[DFT-r2SCAN] hexagonal intermetallic ZrCuGa (P-6m2, No. 187): V/N = 16.4 Å³ per atom
[DFT-r2SCAN] orthorhombic intermetallic NbMoCo (Fmmm, No. 69): V/N = 14.6 Å³ per atom
[DFT-r2SCAN] orthorhombic sodium lithium iodide NaLi3I4 (Pmn21, No. 31): V/N = 35.5 Å³ per atom
[rev-vdW-DF2] cubic AsBrCl4 (P-43m, No. 215): V/N = 34.2 Å³ per atom
[DFT-PBE] tetragonal intermetallic NaMgPt2 (P4/mmm, No. 123): V/N = 17.1 Å³ per atom
[DFT-r2SCAN] ErRu3C (Pm-3m): V/N = 13.9 Å³ per atom
[DFT-HSE06] Ruddlesden–Popper Li2Nb2O7Sr (Cmcm, No. 63): V/N = 11.7 Å³ per atom; vs experiment: volume = 11.74 Å³/atom (diffraction)
[r²SCAN+D3] orthorhombic BaClI (Pnma, No. 62): V/N = 34.5 Å³ per atom